We ran DD-r2SCANH with spin-orbit coupling on anti-Ruddlesden-Popper Ba4Sb2O (I4/mmm) and found that its calculated band gap is 1.25 eV.
When HfOS (P6_3mc) is calculated with HSE06, the calculated band gap is 2.98 eV.
We ran r2SCAN+U+rVV10 on sodium manganese bromide (Na2MnBr4) (Cmmm) and found that its calculated band gap is 3.99 eV.
When tin bromide (SnBr2) (C2/m) is calculated with DD-r2SCANH with spin-orbit coupling, the calculated band gap is 2.88 eV. In experiments on SnBr2 (Pnma), the band gap is 3.5 eV (single crystal, 300 K, optical absorption).
When CaP4 (P21/c) is calculated with HSE06, the calculated band gap is 1.09 eV.
We ran G0W0 with spin-orbit coupling on cesium thallium fluoride (CsTlF3) (Fm-3m) and found that its calculated band gap is 4.74 eV.
When Ca5I2O12 (P1) is calculated with PBE, the calculated band gap is 2.56 eV.
We ran HSE06 on BaWO4 (P4/nbm) and found that its calculated band gap is 5.65 eV.